Calculations on a W_Cu center in chalcopyrite copper indium selenide (x_W = 25%) with r2SCAN+rVV10 yield a calculated gap between the highest occupied and lowest unoccupied levels of 0.000 eV.

With SCAN+rVV10, we obtain for the (110) surface of Sc2RuSn in P4/mmm (9.1 Å film) (remark: doubtful: it includes the strain energy of another functional's geometry) a surface energy σ of 1.69 J/m².

Calculations on the (010) face of Li3Tl2Br5 in C2/m (thickness t = 8.3 Å) with hybrid DFT (HSE06) yield a calculated bandgap of 4.52 eV.

Calculations on a Ge_Sb center in ZrRuSb in F-43m (1 in every 8 substituted) with r2SCAN+SOC yield a density of electronic states g(E) within roughly 0.4 eV on either side of the Fermi level of 1.086 states/eV per atom.

Calculations on the (10-10) face of Hf2ZnC in P63/mmc (thickness t = 14.0 Å) with HISS yield a calculated bandgap of 0.00 eV.

With HISS, we obtain for RhPd3Te6 in R3 (remark: doubtful: it relaxed to a cell whose proportions differ from the given one's by over 8%) a density of electronic states g(E) within roughly 0.4 eV on either side of the Fermi level of 0.410 states/eV per atom.

With DFT (PBEsol), we obtain for CsUAgSe3 in Cmcm an a-axis length of 4.169 angstrom, a unit cell dimension b of 15.69 angstrom and a c of 10.67 angstrom. In the lab, CsUAgSe3 (Cmcm) shows a = 4.219 Å (single crystal, 153 K, single-crystal X-ray diffraction, on the paper's own axes).

With r2SCAN+SOC, we obtain for a neutral V_Ta center (next to 4 Mo and 10 Ta) in Ta3Mo in P4/nmm (32-atom supercell, Ta-rich conditions) a defect formation enthalpy ΔHf of 4.18 eV.

With DFT (r2SCAN), we obtain for a neutral V_Ba center in BaLaAuTe3 in P21/m (24-site supercell) a calculated widest DOS gap near the Fermi level EF of 0.751 eV and a calculated gap between the highest occupied and lowest unoccupied levels of 0.000 eV.

With HSEsol, we obtain for a (0001) slab of NbCo3 (~14 Å thick) a net magnetization of 0.60 μ_B/atom.

With DFT (PBEsol), we obtain for Ta2RuCo3 in P63/mmc an a-axis length of 4.748 angstrom and a c of 7.943 angstrom.

Calculations on the (110) face of WRuGe2 in Fm-3m (thickness t = 8.6 Å) with r2SCAN+D3(BJ)-ATM yield a surface energy σ of 1.38 J/m².

With rMS-RPBEl, we obtain for Lu4PdAuCu2 in Pm (remark: doubtful: it includes the strain energy of another functional's geometry) a mixing energy relative to Lu2AuCu and Lu2PdCu in the Pmc21 structure of -0.822 meV atom⁻¹.

With DFT (r2SCAN), we obtain for a Sc_In center in Mg2AgInTe4 in I-42m (1 in every 5 substituted) an a-axis length of 6.508 angstrom, a c of 12.83 angstrom, an average nearest-neighbor distance at the 4-coordinate dopant site of 2.792 angstrom and a relative change in volume per atom of 0.032 %.

Calculations on a neutral V_Fe center in Ta4FeP in P4/mcc (24-site supercell) with DFT (PBEsol) yield a density of electronic states g(E) within roughly 0.4 eV on either side of the Fermi level of 0.862 states/eV per atom.

With DFT (PBEsol), we obtain for Sc6Pd2GaSn3 in I4mm an E_form of -0.71 eV per atom.

Calculations on MoAl5 in P6322 with MS1 yield a density of electronic states g(E) within roughly 0.4 eV on either side of the Fermi level of 0.196 states/eV per atom.

Calculations on a neutral Pd_i center in BaPdSn3 in I4mm (25-site supercell, all Δμ = 0 relative to the elemental phases) with rev-vdW-DF2 (remark: doubtful: it includes the strain energy of another functional's geometry) yield a defect formation enthalpy ΔHf of 0.43 eV.

Calculations on In2Sb4Te9 in Cm with rev-vdW-DF2 yield an E_form of -0.16 eV per atom.

Calculations on wolframite-type gallium orthotantalate with SevenNet-l3i5 (machine-learned potential) yield a V/N of 11.0 Å^3/atom.

With r2SCAN+rVV10, we obtain for a Sc_V center in bcc vanadium metal (1 in every 32 substituted) a ΔE_sub of 1.49 eV.

With DFT (r2SCAN), we obtain for Rh2Pt in P-3m1 a density of electronic states g(E) within roughly 0.4 eV on either side of the Fermi level of 1.487 states/eV per atom.

Calculations on Sr2Ir3Rh in R-3m with OFR2 yield an E_form of -0.28 eV per atom.

Calculations on a neutral P_In center (site 1 of 3) in ordered In0.5Al0.5P in Cm (36-site supercell, all Δμ = 0 relative to the elemental phases) with PET-MAD-S 1.6 (machine-learned potential) yield a defect formation enthalpy ΔHf of 2.20 eV.